Sn2SbTaO6 [Pmm2] | DFT-PBEsol | crystallographic density Dx: 7.054 g cm⁻³ | average nearest-neighbor distance: 2.034 Å | a: 3.981 Å | length of lattice vector b: 5.651 Å | lattice parameter c: 6.657 Å | avg. NN distance at the Ta site (4 neighbors): 1.930 Å
ScSn2NbO6 [Amm2] | MACE-MPA-0 (machine-learned potential) | bulk modulus B0: 88 GPa
SnSi3Ge4 [I-42m], +3.6% shear strain between [001] and [110] | GFN1-xTB (tight binding) | wavenumber of the lowest-lying optical phonon at the Brillouin zone centre (negative if imaginary): 59.24 cm^-1
FeMnPtNi [Pmmm], (001) in-plane biaxial strain of +1% | DFT-PBEsol | average volume per atom: 12.4 Å^3/atom
HfTeO2, two-dimensional (2D) nanosheet | DFT-PBE | average nearest-neighbor distance: 2.140 Å | thickness t measured between outermost atomic centres: 6.048 Å | a: 3.362 Å | length of lattice vector b: 4.306 Å | avg. NN distance at the O site (4 neighbors): 2.249 Å
SiO2 [P6422], -0.8% biaxial strain in the (0001) plane | Vashishta (force field) (remark: without LO-TO splitting) | top zone-centre optical mode: 605 cm^-1 [measured: unstrained SiO2 (P42/mnm): highest zone-centre phonon = 966.2 cm⁻¹ (Raman)]
B2NP [P3m1] | DFT-PBEsol (remark: doubtful: it includes the strain energy of another functional's geometry) | ΔHf: -0.32 eV per atom
bcc titanium, at 6 GPa | PET-OMAD-S (machine-learned potential) | average volume per atom: 15.6 Å^3/atom [measured: Ti (Im-3m) at ambient pressure: volume = 17.68 Å³/atom (298 K, diffraction)]
SnPbSi2Ge4 [I-4], (001) in-plane biaxial strain of -2% | DFT-HSE06 | calculated direct band gap: 0.755 eV
MgZn2O3 [Cmc21], +3% biaxial strain parallel to (001), zero out-of-plane strain | DFT-PBE | electron band mass: 0.22 mₑ
TiNb4CN4 [C2/m], uniaxial strain ε = +2% along [100] | PET-OMat-S (machine-learned potential) | total energy per atom referenced to zero strain: 3.544 meV/atom | uniaxial stress (tension positive): 5.101 GPa
TaNbS5 [Amm2] | vdW-DF-cx | average volume per atom: 24.1 Å^3/atom
Cd2PbP2 [P-4m2] | DFT-PBE (remark: without LO-TO splitting) | top zone-centre optical mode: 206 cm^-1
Ir [Im-3m] | DFT-PBE | average volume per atom: 15.1 Å^3/atom [measured: Ir (Fm-3m): volume = 14.15 Å³/atom (diffraction)]
beta-iron monoboride [Pnma], (001) in-plane biaxial strain of +2.4% | MS2 | density of states within about 0.2 eV of the Fermi energy: 0.597 states/eV per atom | spin polarisation near the Fermi level: -52.10 % | max. atomic spin moment ms: 1.282 μB [measured: unstrained FeB (Pnma): ordered moment = 1.1 μB (for Fe, 4 K, magnetisation)]
AlB7N6P2 [Pm], at 1 GPa | GFN1-xTB (tight binding) | average volume per atom: 10.7 Å^3/atom
LaCoP3 [C2/m] | DFT-PBEsol | density of states within about 0.2 eV of the Fermi energy: 0.613 states/eV per atom | spin polarisation near the Fermi level: 0.33 % | max. atomic spin moment ms: 0.450 μB
MnFe2Ru2Ni7 [Pmmm] | DFT (LDA) | net magnetization: 0.89 μB per atom
pyrite-type magnesium ditelluride [Pa-3] | DFT-PBE | a: 7.105 Å | crystallographic density Dx: 5.176 g cm⁻³ | average nearest-neighbor distance: 2.852 Å [measured: a = 7.025 Å (diffraction)]
AlGa4As5 [I-4] | PET-OMat-S+D3(BJ) (machine-learned potential) | wavenumber of the lowest-lying optical phonon at the Brillouin zone centre (negative if imaginary): 84.04 cm^-1
Al [Fm-3m] | DFT-PBE | C44: 36.70 GPa | Drude plasma energy ħω_p averaged over directions: 12.45 eV | ρ0λ averaged over transport directions: 5.039 10⁻¹⁶ Ω m² | Hill-averaged Poisson ratio: 0.317 | polycrystalline longitudinal elastic wave velocity vl: 6.713 km s⁻¹ | polycrystalline transverse sound velocity: 3.476 km s⁻¹ [measured: C44 = 28.5 GPa (fcc), plasma energy = 12.5 eV (Drude fit to optical data), product of resistivity and mean free path = 7.6 10⁻¹⁶ Ω m² (single crystal, by Fuchs' model, residual resistivity against thickness), Poisson's ratio = 0.345 (fcc), longitudinal speed of sound = 6260 m/s (from measured elastic properties), transverse speed of sound = 3.04 km/s (approximate)]
CoFe [Amm2] | optB88-vdW | ΔHf: 0.01 eV per atom
SiGe [P63/mmc] | GFN1-xTB (tight binding) | average volume per atom: 18.6 Å^3/atom
Y2GaInN4 [Cm] | PET-OMAD-S+D3(BJ) (machine-learned potential) | wavenumber of the lowest-lying optical phonon at the Brillouin zone centre (negative if imaginary): -150.3 cm^-1